DFT results

| Crystal | Space group | System | Method | Remark | Result | experiment |
|---|---|---|---|---|---|---|
| ordered Hf₀.₁₂₅Ti₀.₈₇₅Si | Pm | - | r2SCAN meta-GGA | - | lattice constant a 8.241 Å; lattice constant b 3.653 Å; lattice constant c 8.278 Å | - |
| Ni2Si | Pnma | (010) surface, 5.6 Å film | SevenNet-0 (machine-learned potential) | - | surface energy 1.73 J/m² | - |
| Al₂InGa₃Sb₆ | C2 | - | SevenNet-0 (machine-learned potential) | - | volume 24.9 Å³ per atom | - |
| TiPBr | Pmmn | - | PBE+D3(BJ) | - | lattice constant a 3.504 Å; lattice constant b 4.831 Å; lattice constant c 7.575 Å; density 4.111 g/cm³; mean distance to the nearest neighbour 2.476 Å; mean spacing of the layers 7.575 Å | - |
| Ga₄Sb₃Bi | P4̄m2 | sulfur substitutional on antimony (S_Sb) (site 2 of 2), site fraction 1/12 | DFT (PBE) | doubtful | substitution energy -0.09 eV | - |
| Hf₂ZrS₆ | C2/m | - | PBE+D3(BJ) | doubtful | electron effective mass 0.58 electron masses | - |
| Li₃GaAlInO₆ | Cm | - | r2SCAN meta-GGA | - | hole mass (harmonic mean over directions) 1.224 m_e | - |
| wurtzite CdS (112̄0) surface | - | slab thickness = 6.2 Å | HSE06@PBE | - | theoretical band gap 2.91 eV | bulk CdS (wurtzite, P63mc): band gap 2.42 eV (at Γ) |
| TaTi | Pm3̄m | - | DFT-LDA | doubtful: it includes the strain energy of another functional's geometry | energy of mixing from Ta and Ti in the Im-3m structure 43.25 meV/atom | - |
| SnGe₂Te₃ (010) surface | Cm | slab thickness = 4.2 Å | DFT (PBEsol) | - | electron affinity 3.99 eV | - |
| Bi₂S₃ | R3̄m | freestanding sheet, 1-layer | rev-vdW-DF2 | - | ionization energy 6.59 eV | - |
| β-Si₃N₄ (0001) surface | P6₃/m | slab thickness = 7.3 Å | HSE06@PBE | - | theoretical band gap 3.27 eV | bulk Si3N4 (amorphous): band gap 5.0 eV (298 K) |
| ScAlCS | Pmm2 | neutral aluminum-on-scandium antisite defect (Al_Sc), pure-element reservoirs, 32-atom supercell | DFT-LDA | doubtful: it includes the strain energy of another functional's geometry | formation energy 1.06 eV | - |
| ordered Hf₀.₅Ti₁.₅N | Pmn2₁ | - | WC | - | density of states within about 0.4 eV of the Fermi level 0.519 states/eV per atom | - |
| RuCo₅Al₆ | P4/mmm | - | DFT (PBE) | - | lattice constant a 4.076 Å; lattice constant c 8.638 Å | - |
| ScGaO3 | R3c | (11-20) surface, 10.5 Å film | DFT (PBE) | - | surface energy 1.28 J/m² | - |
| YNbO₄ | P2/c | - | DFT (PBEsol) | without LO-TO splitting | highest zone-center phonon 795 cm⁻¹ | YNbO4 (M fergusonite (monoclinic), C2/c): highest zone-centre phonon 815 cm⁻¹ (powder, Raman-active modes only, Raman spectroscopy) |
| monoclinic NaOH | P2₁/m | barium substitutional on sodium (Ba_Na), doped with 6.25% barium | r2SCAN meta-GGA | - | lattice constant a 3.390 Å; lattice constant b 3.450 Å; lattice constant c 6.340 Å; mean distance from the doped site to its 11 nearest neighbours 2.803 Å; change in volume per atom 13.80 % | - |
| ZrO₂ (100) surface | Pca2₁ | slab thickness = 7.9 Å | DFT (PBE) | doubtful: it includes the strain energy of another functional's geometry | surface energy 1.07 J/m² | ZrO2 (monoclinic, P21/c): mean surface energy 3.4 J/m² (surface enthalpy, anhydrous surface, averaged over facets, calorimetry on nanoparticles) |
| Ti₂ZnSn | Pmmm | neutral missing titanium atom (V_Ti), periodic cell with 32 atoms | DFT (PBEsol) | - | density of states within about 0.4 eV of the Fermi level 0.823 states/eV per atom | - |
| Fe₂Co₃Ni₃ | P4mm | - | SevenNet-l3i5 (machine-learned potential) | - | shear modulus (Hill average) 71.56 GPa; Young's modulus (Hill average) 184.6 GPa; elastic constant C11 193.3 GPa; elastic constant C12 132.2 GPa; elastic constant C13 120.0 GPa; elastic constant C33 189.8 GPa | - |
| TaWS₂Se₂ | P3m1 | neutral missing selenium atom (V_Se) (next to 3 W), periodic cell with 24 atoms | PBE+D3(BJ) | - | density of states within about 0.4 eV of the Fermi level 0.411 states/eV per atom | - |
| In2Ga3As3Sb2 | Cm | neutral Sb-on-In antisite (next to 1 As and 3 Sb), 30-atom cell, from the pure elements | MACE-MPA-0 (machine-learned potential) | - | formation energy 0.84 eV | - |
| Al (111) surface | Fm3̄m | slab thickness = 14.0 Å | DFT-LDA | - | density of states within about 0.2 eV of the Fermi level 0.463 states/eV per atom | - |
| Cd2Hg3ZnSe6 | Cm | - | PET-MAD-S 1.6 (machine-learned potential) | - | formation energy -0.52 eV per atom | - |
| rock-salt PbTe | Fm3̄m | - | r2SCAN+rVV10 | - | volume 34.2 Å³ per atom | volume 33.60 Å³/atom (diffraction) |
| orthorhombic ZnGeN₂ (100) surface | - | slab thickness = 8.2 Å | revPBE+D3(BJ) | doubtful: it includes the strain energy of another functional's geometry | surface energy 2.13 J/m² | - |
| Ca₂ZnN₂ | I4/mmm | neutral missing zinc atom (V_Zn), periodic cell with 25 atoms | DFT-LDA | doubtful: the moment doesn't fit the electron count, so bands are partly filled on this k-mesh | net spin moment of the cell 1.469 μB; largest spin moment on one atom 0.620 μB | - |
| Hf2Ti2NbN5 | Imm2 | (010) surface, 8.8 Å film | DFT (PBEsol) | - | surface energy 1.56 J/m² | - |
| perovskite YScO₃ (100) surface | - | slab thickness = 11.5 Å | DFT (PBE) | - | electron affinity 2.44 eV | - |
| Sn₃SeS₅ | R3 | - | PBE+D3(BJ) | - | hole mass (harmonic mean over directions) 0.754 m_e; energy of mixing from SnS2 and SnSe2 in the P-3m1 structure 3.075 meV/atom | - |
| ZrPtGe (110) surface | F4̄3m | slab thickness = 4.3 Å | WC | doubtful: it includes the strain energy of another functional's geometry | surface energy 2.02 J/m² | - |